First-principles data

Zr8Si in I4/mmm by PET-OMat-S (machine-learned potential) -> cell volume per atom 21.7 Å³/atom
AuCoF₆ in No. 2 by r2SCAN+rVV10 -> cell volume per atom 13.0 Å³/atom
Sc₃Sb₂Te in No. 15 by MACE-MPA-0 (machine-learned potential) -> cell volume per atom 25.7 Å³/atom
Fr₄RbBr₅ in No. 71 by HSE06 -> cell volume per atom 50.7 Å³/atom
Ti₄AlSiN₂ in No. 187 by PET-MAD-S 1.6 (machine-learned potential) -> cell volume per atom 12.8 Å³/atom
θ-Al₂Cu by PBEsol -> cell volume per atom 14.5 Å³/atom; vs measured: volume = 14.96 Å³/atom (diffraction)
cadmium sulphide in No. 59 by SevenNet-0 (machine-learned potential) -> cell volume per atom 28.6 Å³/atom; vs measured: CdS (F-43m): volume = 24.81 Å³/atom (diffraction)
cubic diamond (carbon) by LAK -> cell volume per atom 5.7 Å³/atom; vs measured: volume = 5.67 Å³/atom (323 K, diffraction)
Sc3C in R-3m by MACE-MPA-0 (machine-learned potential) -> cell volume per atom 19.9 Å³/atom
Rb₂WClI₅ in No. 107 by r2SCAN -> cell volume per atom 39.6 Å³/atom
EuFCl in P4/nmm by PET-OMat-S (machine-learned potential) -> cell volume per atom 19.9 Å³/atom
Ti4MoWCr6 in I4/mmm by MACE-MPA-0 (machine-learned potential) -> cell volume per atom 14.1 Å³/atom
Ca2C3 in Pnnm by PBEsol -> cell volume per atom 16.6 Å³/atom
Fe₃Al₂Si in No. 194 by MACE-MPA-0 (machine-learned potential) -> cell volume per atom 12.3 Å³/atom
SrMnNiAs₂ in No. 119 by PBEsol -> cell volume per atom 18.4 Å³/atom
InAl₂As₂Sb in No. 8 by r2SCAN -> cell volume per atom 26.7 Å³/atom